At the GFN1-xTB (tight binding) level, SnC₂Si₉ [P3] ((0001) plane strained biaxially by +1%) shows an atomic volume of 18.5 A^3/atom. At the GGA-PBEsol level, Pb₂RbPBr₂ [P6̄m2] ((0001) plane strained biaxially by +2%) shows an atomic volume of 32.1 A^3/atom. At the PET-MAD-S 1.6 (machine-learned potential) level, CaPbSb₄O₁₂ [P3̄1m] (uniaxial [11̄00] strain of +2%) shows an atomic volume of 14.2 A^3/atom. According to PET-OMat-S (machine-learned potential), Al3As2Sb [P3m1] has an atomic volume of 25.7 A^3/atom. At the PET-OMat-S (machine-learned potential) level, Ti₄ZrHfN₆ [C2/m] shows an atomic volume of 10.5 A^3/atom. According to GGA-PBE, Nb₂CaBaO₆ [P4/mmm] has an atomic volume of 13.5 A^3/atom. According to PBE+D3(BJ), Ga₂Ca₃O₅Cl₂ [I4/mmm] has an atomic volume of 14.1 A^3/atom. At the GFN1-xTB (tight binding) level, InGaP2 [Pmn21] shows an atomic volume of 24.0 A^3/atom. At the MACE-MPA-0 (machine-learned potential) level, double perovskite NbScBa₂O₆ shows an atomic volume of 14.4 A^3/atom. At the LDA level, C54 titanium disilicide (under an applied pressure of 9 GPa) shows an atomic volume of 12.8 A^3/atom. Measurements on TiSi2 (Fddd) at ambient pressure find a volume of 14.14 Å³/atom (diffraction). At the GFN1-xTB (tight binding) level, Zr₃SnS₂Se₆ [Pm] (remark: doubtful: it relaxed to a cell whose proportions differ from the given one's by over 8%) shows an atomic volume of 22.4 A^3/atom. At the MACE-MPA-0 (machine-learned potential) level, anatase (titanium dioxide) (under an applied pressure of 4.5 GPa) shows an atomic volume of 11.5 A^3/atom. When TiO2 (I41/amd) at ambient pressure is measured, the volume is 11.17 Å³/atom (diffraction). At the GGA-PBEsol level, Ba3Fe2O5Te [P4/mmm] shows an atomic volume of 17.5 A^3/atom. At the GGA-PBE level, alpha-gallium phosphate ((0001) plane strained biaxially by +2%) shows an atomic volume of 14.0 A^3/atom. Measurements on unstrained GaPO4 (P3121) find a volume of 12.60 Å³/atom (173 K, diffraction). At the GGA-PBEsol level, HfTi₂BaO₆ [P4/mmm] shows an atomic volume of 11.6 A^3/atom. According to PET-OMAD-S+D3(BJ) (machine-learned potential), antimony sulfobromide [Pnma] ((001) plane strained biaxially by +2.25%) has an atomic volume of 24.6 A^3/atom. Measurements on unstrained SbSBr (Pnma) find a volume of 26.75 Å³/atom (diffraction). At the r²SCAN level, ZrHfCN [P3m1] shows an atomic volume of 12.3 A^3/atom. At the LDA level, Pb₂CaBaO₆ [P4/mmm] shows an atomic volume of 14.7 A^3/atom. At the PET-OMAD-S (machine-learned potential) level, β-quartz germanium dioxide shows an atomic volume of 16.4 A^3/atom. Measurements on GeO2 (P42/mnm) find a volume of 9.20 Å³/atom (diffraction). At the MACE-MPA-0 (machine-learned potential) level, SbB₂As₃ [Cmc2₁] (under an applied pressure of 16 GPa) shows an atomic volume of 16.1 A^3/atom. At the GGA-PBE level, AgCoMo₃Nb₃ [R3] shows an atomic volume of 16.2 A^3/atom. At the MACE-MPA-0 (machine-learned potential) level, Ti₅C₂N₃ [R3̄m] shows an atomic volume of 9.8 A^3/atom. According to optB88-vdW, Th2Ag [I4/mcm] has an atomic volume of 28.1 A^3/atom. In experiments on it, the volume is 28.06 Å³/atom (diffraction). At the GGA-PBEsol level, orthorhombic Ni₄B₃ ((010) plane strained biaxially by +0.8%) shows an atomic volume of 8.2 A^3/atom. Measurements on unstrained Ni4B3 (Pnma) find a volume of 8.36 Å³/atom (diffraction). At the MACE-MPA-0 (machine-learned potential) level, orthorhombic perovskite potassium niobate shows an atomic volume of 13.7 A^3/atom. In the lab, it shows a volume of 12.94 Å³/atom (diffraction). According to GGA-PBEsol, CsCl-type cesium fluoride [Pm3̄m] has an atomic volume of 23.2 A^3/atom. As measured, CsF (Fm-3m) has a volume of 27.11 Å³/atom (diffraction). According to GFN1-xTB (tight binding), SnSi5C2Ge4 [Cm] (+2.4% uniaxial strain along [100]) has an atomic volume of 19.1 A^3/atom. According to MACE-MPA-0 (machine-learned potential), TlBiS2 [R-3m] has an atomic volume of 28.1 A^3/atom. As measured, it has a volume of 26.59 Å³/atom (295 K, diffraction). At the r²SCAN level, sodium [Im3̄m] shows an atomic volume of 37.7 A^3/atom. As measured, it has a volume of 37.71 Å³/atom (5 K, diffraction). According to GGA-PBE, SnSi₄Ge₅ [Cm] (uniaxial [001] strain of +1.5%) has an atomic volume of 23.5 A^3/atom. At the PET-MAD-S 1.6 (machine-learned potential) level, ZrPbSi2O8 [Pmmm] shows an atomic volume of 10.8 A^3/atom. At the MACE-MPA-0 (machine-learned potential) level, MnCr₃Si₄ [R3] shows an atomic volume of 12.4 A^3/atom.